DFT results

Task: estimate the HSE06 result for the rhombohedral Na2Mg(CO3)2 (01-15) surface (#148) (outermost layer O, subsurface O and O, from the bulk band edges).
Answer: electron affinity χ 0.8 eV

Task: estimate the r2SCAN+rVV10 result for the monoclinic Sr(XeF2)3(PF6)2 (100) surface (#12) (outermost layer 3 F, subsurface F, 2 Xe, F, 2 Xe, F (out of 3 F) and F, from the bulk band edges).
Answer: electron affinity χ 5.1 eV

Q: What does r2SCAN give for the monoclinic SrZnV2O7 (100) surface (#14) (outermost layer O, subsurface O and SrZnVO2, from the bulk band edges)?
A: The electron affinity χ is 4.5 eV.

Q: What does HSE06 give for the (001) surface of Ca2InOsO6 (P21/c) (ending in O over 2 Ca, from the bulk band edges)?
A: The electron affinity χ is 2.0 eV.

Q: What does HSE06 give for the tetragonal Tl5Te2Cl (101) surface (#140) (outermost layer half a plane of Tl, subsurface Te, Tl, Cl, Tl, Te and 3 Tl, from the bulk band edges)?
A: The electron affinity χ is 3.6 eV.

Task: estimate the r2SCAN+U result for the (001) surface of SrAg2NiF6 (P21/c) (ending in 2 F over SrNi, from the bulk band edges).
Answer: electron affinity χ 3.3 eV

Task: estimate the r2SCAN+rVV10 result for the (01-12) surface of CdS (R3m) (ending in half a plane of S over Cd, from the bulk band edges).
Answer: electron affinity χ 5.2 eV
Experimentally, CdS (P63mc) has an electron affinity of 4.8 eV (single crystal, photoemission).

Task: estimate the r2SCAN result for the (001) surface of GdY15O24 (C2) (ending in YO3 over GdY, from the bulk band edges).
Answer: electron affinity χ 0.5 eV